Calculations on the P_Ge defect in zinc-blende SiGe (1-in-16 replacement) with PBE yield a calculated largest gap near EF of 0.565 eV and a calculated occupied-unoccupied gap of 0.000 eV. As measured, Si0.5Ge0.5 (alloy, amorphous) has an optical gap of 1.43 eV (film, hydrogenated a-Si,Ge:H, about 50 at.% Ge, magnetron sputtered, Tauc plot).
With PBEsol, we obtain for the O_N defect (next to 4 In, 1 Sc and 1 Y) in YScInN3 in I4mm (16.7% O-doped) a calculated largest gap near EF of 0.691 eV and a calculated occupied-unoccupied gap of 0.000 eV.
With HSE06, we obtain for the P_S defect (site 2 of 6) in CdZn3S3Se in Cm (8.33% P-doped) a calculated largest gap near EF of 1.842 eV and a calculated occupied-unoccupied gap of 0.000 eV.
Calculations on the Vac_O× defect in Na3VO4 (sodium orthovanadate) in I-42m (+2.4% biaxial strain in the (001) plane, 32-atom supercell) with HSE06 yield a calculated largest gap near EF of 2.761 eV and a calculated occupied-unoccupied gap of 2.726 eV.
With PBEsol, we obtain for In2GaAlO6 in R3 a calculated largest gap near EF of 2.094 eV and a calculated occupied-unoccupied gap of 2.094 eV.
Calculations on the V_Cr× defect (6-fold site) in a sheet of Cr3AlO4Cl4 (24-atom host supercell) with PBE yield a calculated largest gap near EF of 0.348 eV and a calculated occupied-unoccupied gap of 0.077 eV.
Calculations on Sc5AlN6 in C2/m with PBE0 yield a calculated largest gap near EF of 1.899 eV and a calculated occupied-unoccupied gap of 1.899 eV.
Calculations on MgO in Fm-3m with PBEsol0 yield a calculated largest gap near EF of 7.201 eV and a calculated occupied-unoccupied gap of 7.201 eV. When it is measured, the band gap is 7.5 eV (cubic).
With HSEsol, we obtain for the S_i× defect in CdZnS2 in P63mc (32-atom host supercell) a calculated largest gap near EF of 1.854 eV and a calculated occupied-unoccupied gap of 1.854 eV.
Calculations on the Y_Ba defect in orthorhombic barium hydride (1-in-8 replacement) with r²SCAN yield a calculated largest gap near EF of 2.594 eV and a calculated occupied-unoccupied gap of 0.080 eV.
Calculations on the P_Si defect in Ge2Si in F222 (in-plane biaxial strain of -1%, (110) orientation (pseudocubic {100}), 1-in-10 substitution) with LDA yield a calculated largest gap near EF of 0.423 eV and a calculated occupied-unoccupied gap of 0.000 eV.
With HSE06@PBE, we obtain for SiC4 in R3m a calculated largest gap near EF of 1.684 eV and a calculated occupied-unoccupied gap of 1.684 eV.
With PBE0, we obtain for wurtzite magnesium telluride in P63mc a calculated largest gap near EF of 3.955 eV and a calculated occupied-unoccupied gap of 3.955 eV. As measured, it has a band gap of 3.49 eV (β, wurtzite, direct).
Calculations on the Bi_Si defect (next to 1 Si and 3 Sn) in SnGe7Si4 in P3m1 (1-in-12 replacement) with LAK yield a calculated largest gap near EF of 0.315 eV and a calculated occupied-unoccupied gap of 0.000 eV.
Calculations on the F_O defect (site 1 of 2) in YScO3 (yttrium scandate) in R32 (1-in-18 replacement) with HSE06 yield a calculated largest gap near EF of 5.665 eV, a calculated occupied-unoccupied gap of 0.000 eV, a total magnetization of the cell of 1 μ_B and a largest atomic spin magnetic moment of 0.174 μ_B. Experiment gives YScO3 (amorphous) a band gap of 6.0 eV (film).
With PBE+D3(BJ), we obtain for the N_Al× defect in AlGaN2 in P3m1 (36-atom host supercell) a calculated largest gap near EF of 1.035 eV and a calculated occupied-unoccupied gap of 1.035 eV.
With optB88-vdW, we obtain for In substituting for Cd in SrCdPI in Pmm2 (1 in 8) a calculated largest gap near EF of 0.778 eV and a calculated occupied-unoccupied gap of 0.000 eV.
Calculations on a neutral Ga vacancy in InGaN2 in R3m (28-atom cell) with r²SCAN (remark: doubtful) yield a calculated largest gap near EF of 0.394 eV. In experiments on In0.5Ga0.5N (alloy, wurtzite, P63mc), the band gap is 1.75 eV (film, 295 K, optical absorption).
With PBEsol+D3(BJ), we obtain for the Cl_Se defect (site 3 of 3) in Sn4S5Se3 in Pm (1-in-6 replacement) a calculated largest gap near EF of 0.548 eV and a calculated occupied-unoccupied gap of 0.000 eV. Experimentally, undoped SnS1.25Se0.75 (alloy, P-3m1) has an optical gap of 1.71 eV (300 K, piezoreflectance).
With HSE06@PBE, we obtain for the Hf_i× defect in HfZrGe2O8 in I-4 (24-atom host supercell) a calculated largest gap near EF of 2.298 eV and a calculated occupied-unoccupied gap of 2.298 eV.
Calculations on quartz-type germanium dioxide with HSE06@PBE yield a calculated largest gap near EF of 5.296 eV and a calculated occupied-unoccupied gap of 5.296 eV. When it is measured, the band gap is 6.6 eV (hexagonal, quartz type).
Calculations on GeSb2Se2Te2 in R3m with HSE06 yield a calculated largest gap near EF of 0.553 eV and a calculated occupied-unoccupied gap of 0.553 eV.
With PBE0, we obtain for the I_S defect (next to 3 In) in InGaSSe in R3m (1-in-8 replacement) (remark: doubtful) a calculated largest gap near EF of 1.089 eV, a total magnetization of the cell of 0.250 μ_B and a largest atomic spin magnetic moment of 0.016 μ_B.
With HSE06, we obtain for MgCaO2 in R-3m a calculated largest gap near EF of 6.078 eV and a calculated occupied-unoccupied gap of 6.078 eV.
Calculations on RbAuSe in Cmcm (biaxially strained by +1.6% in the (100) plane) with PBE+D3(BJ) yield a calculated largest gap near EF of 1.745 eV and a calculated occupied-unoccupied gap of 1.745 eV.
Calculations on the Sc_In× defect (site 1 of 3) in ScInN2 in P3m1 (36-atom host supercell) with HSE06 yield a calculated largest gap near EF of 2.323 eV and a calculated occupied-unoccupied gap of 2.323 eV.
With vdW-DF, we obtain for the N_O defect (next to 1 Si) in Hf2GeSiO8 in I-4m2 (3.12% N-doped) a calculated largest gap near EF of 3.439 eV and a calculated occupied-unoccupied gap of 0.988 eV.
Calculations on tetragonal cesium bifluoride with HSE06@PBE yield a calculated largest gap near EF of 8.605 eV and a calculated occupied-unoccupied gap of 8.605 eV.
Calculations on Bi5SbSe4Te5 in P3m1 with optB88-vdW yield a calculated largest gap near EF of 0.312 eV and a calculated occupied-unoccupied gap of 0.312 eV.
With r²SCAN, we obtain for a neutral Ga-on-Al antisite in GaAlO3 in R32 (40-atom cell) a calculated largest gap near EF of 4.847 eV and a calculated occupied-unoccupied gap of 4.847 eV. Experiment gives GaAlO3 (alloy, R-3c) a band gap of 6.45 eV (film, XPS energy-loss onset).
With HSE06@PBE, we obtain for HfSnS4 in Imma a calculated largest gap near EF of 1.113 eV and a calculated occupied-unoccupied gap of 1.113 eV.
With PBE0@PBE, we obtain for the Sb_Si defect in sinoite (disilicon dinitride oxide) (1-in-12 replacement) a calculated largest gap near EF of 2.337 eV, a calculated occupied-unoccupied gap of 2.320 eV, a total magnetization of the cell of 1 μ_B and a largest atomic spin magnetic moment of 0.199 μ_B.